First-principles data

ScS, (001) film, approximately 8 Å thick, with Sn on the outermost Sc sites by DFT (LDA) => work function 3.6 eV
TiNbSi4 (space group Amm2) by RPBE (remark: doubtful: it includes the strain energy of another functional's geometry) => formation energy -0.4 eV/atom
CuPt-ordered In0.5Ga0.5P(11-20) surface (space group R3m), slab thickness = 8.1 Å by DFT-PBEsol => theoretical smallest direct gap 1.459 eV [measured: bulk In0.5Ga0.5P (CuPt-ordered, R3m): band gap 1.85 eV (298 K, ordered alloy, smallest gap observed)]
Pt5TlSi (space group P4/mmm), neutral Pt interstitial, under +2.25% of biaxial strain in the (001) plane (on the ordered crystal's own axes), 28-atom cell by DFT-PBE => density of states within about 0.4 eV of the Fermi level 0.448 states/eV per atom
ordered Nb3Al0.5Ga0.5 (space group Pm-3) by PW91 => density of states within about 0.4 eV of the Fermi level 1.290 states/eV per atom, energy of mixing from Nb3Ga and Nb3Al in the Pm-3n structure -3.646 meV/atom
rock-salt MgSe (space group Fm-3m), (110) surface, 5.8 Å film by DFT-HSE06 => ionization potential 5.0 eV
TiNb2CN2 (space group P-3m1), neutral point defect H(i), 24 atoms per supercell, pure elements as reference by PET-OMAD-S (machine-learned potential) => formation energy 1.4 eV
hieratite (K2SiF6), (110)-oriented surface, slab thickness = 11.4 Å by DFT-r2SCAN => ionization potential 8.7 eV
TiS2 (space group P-3m1) by DFT-PBE => density of states within about 0.2 eV of the Fermi level 0.178 states/eV per atom, mean Fermi velocity 3.352 10⁵ m/s
FePtNi2 (space group Pmmm), (110) surface, 6.2 Å film by vdW-DF-cx (remark: doubtful: it includes the strain energy of another functional's geometry) => surface energy 2.5 J/m2
M'-YTaO4 (space group P2/c) by MACE-MPA-0 (machine-learned potential) => volume 13 Å³/atom [measured: volume 12.22 Å³/atom (diffraction)]
silver subfluoride (Ag2F) by DFT-PBE => density of states within about 0.2 eV of the Fermi level 0.128 states/eV per atom
LiScS2 (space group R-3m), (11-20) surface, 7.4 Å film by optB88-vdW => theoretical band gap 2.0 eV
ordered Ge0.5Si4.5C (space group Pm), neutral point defect Si(C) (site 1 of 2), calculated in a cell of 24 atoms by DFT-PBEsol => density of states within about 0.4 eV of the Fermi level 0.111 states/eV per atom
InAlNSb (space group P3m1) by AM05 => density of states within about 0.2 eV of the Fermi level 0.234 states/eV per atom
Zn2HfSnO6 (space group R3), neutral point defect V(Zn) (site 2 of 2), calculated in a cell of 40 atoms by DFT-r2SCAN => net spin moment of the cell 2 μB, largest spin moment on one atom 0.240 μB